Calculated properties

Q: What does PBEsol give for LuAlTa2O8 in P2?
A: The ⟨dNN⟩ (Al site, 6-fold coordination) is 1.960 angstrom.

Task: estimate the HSE06 result for a freestanding sheet of AsSbSe3.
Answer: calculated minimum direct energy gap 1.308 eV

Task: estimate the SevenNet-0 (machine-learned potential) result for In2SiF6 in #225.
Answer: compression modulus 21 GPa

Q: What does AM05 give for Sr2SeSO2 in R3m?
A: The electron effective mass is 0.62 m0.

Task: estimate the PBEsol result for ordered Zr0.5Ti0.5Ge in #51 (ε_biax = +2% in the (001) plane, all other strains zero).
Answer: nearest-neighbor distance averaged over all atoms 2.748 angstrom, shortest bond length from Ti to its first coordination sphere 2.748 angstrom and distance from Ti to its farthest first-shell neighbor 3.127 angstrom

Task: estimate the PET-MAD-S 1.6 (machine-learned potential) result for YSc2N3 in #164.
Answer: second-order elastic constant C44 146.5 GPa, Poisson's ratio (Hill) 0.171, longitudinal sound velocity vl (polycrystalline) 8.580 km s⁻¹, speed of sound (shear waves, polycrystal) 5.405 km s⁻¹ and elastic Debye temperature θD 765.3 K

Q: What does vdW-DF2 give for CuAu-I ordered In0.5Ga0.5As?
A: The lowest zone-centre optic mode frequency (negative when imaginary) is 52.49 cm⁻¹.

Q: What does LDA+SOC give for In3P2Sb in P3m1 (remark: doubtful: it includes the strain energy of another functional's geometry)?
A: The E_form is -0.10 eV per atom.

Q: What does LDA give for ZrSi3O8 in #65?
A: The calculated minimum direct energy gap is 2.823 eV.

Q: What does r²SCAN+SOC give for Li2AuGa in #216 (at 5 GPa)?
A: The calculated band gap is 0.00 eV.

Task: estimate the PBE result for MgHg2ZnS4 in #25 (remark: doubtful: it includes the strain energy of another functional's geometry).
Answer: E_form -0.63 eV per atom

Task: estimate the TPSS result for Pb2ScTaS6 in #12.
Answer: calculated band gap 0.68 eV

Task: estimate the MACE-MPA-0+D3(BJ) (machine-learned potential) result for Ce3ZrO8 in P4/mmm.
Answer: lowest zone-centre optic mode frequency (negative when imaginary) 63.50 cm⁻¹

Q: What does PBEsol give for Tl2Na2PBr in #99 (remark: doubtful: the gap is so narrow that the bands may be inverted)?
A: The mh* (harmonic average over directions) is 0.560 m0.

Task: estimate the PET-MAD-S 1.6 (machine-learned potential) result for Nb2CSi in #166 (at 10 GPa).
Answer: mean atomic volume 13.4 Å³/atom

Task: estimate the MACE-MPA-0 (machine-learned potential) result for BaMnPbSb in Imm2.
Answer: mean atomic volume 32.3 Å³/atom

Task: estimate the PBE0@PBE result for hafnium(IV) oxide in #87.
Answer: calculated minimum direct energy gap 7.041 eV
Experiment gives HfO2 (monoclinic, P21/c) a smallest direct gap of 5.61 eV (powder, 300 K, diffuse reflectance).

Task: estimate the r²SCAN+D3(BJ) result for NbWSe3Te in #156.
Answer: electronic density of states near the Fermi level (within about 0.2 eV) 0.522 states/eV per atom

Q: What does HSE06 give for ordered Sn0.5Si0.5C in #187 (using the GeSiC2 cell parameters)?
A: The calculated band gap is 0.92 eV.

Q: What does CHGNet 0.3.0 (machine-learned potential) give for Na2TaNbO6 in R3 (-1% biaxial strain in the (0001) plane)?
A: The mean atomic volume is 12.3 Å³/atom.

Task: estimate the SevenNet-l3i5+D3(BJ) (machine-learned potential) result for HfSi5N8 in R-3m.
Answer: arithmetic mean of the Voigt and Reuss shear moduli 180.3 GPa, isotropic Young's modulus in the Voigt–Reuss–Hill (VRH) scheme 450.8 GPa, second-order elastic constant C11 549.6 GPa, second-order elastic constant C12 179.2 GPa, second-order elastic constant C13 166.4 GPa and second-order elastic constant C33 585.6 GPa

Q: What does PBEsol give for CdSbSnBr in #59?
A: The a is 4.085 angstrom, the unit cell dimension b is 4.252 angstrom, the lattice constant c is 12.59 angstrom, the density is 6.570 g cm⁻³, the nearest-neighbor distance averaged over all atoms is 3.029 angstrom and the shortest bond length from Cd to its first coordination sphere is 2.947 angstrom.

Task: estimate the PBEsol result for Nb3WO8 in #65.
Answer: mean atomic volume 11.5 Å³/atom

Q: What does PBE give for Pb3S2Se in #139 (under biaxial strain of +2.4% in the (001) plane)?
A: The mean atomic volume is 29.3 Å³/atom.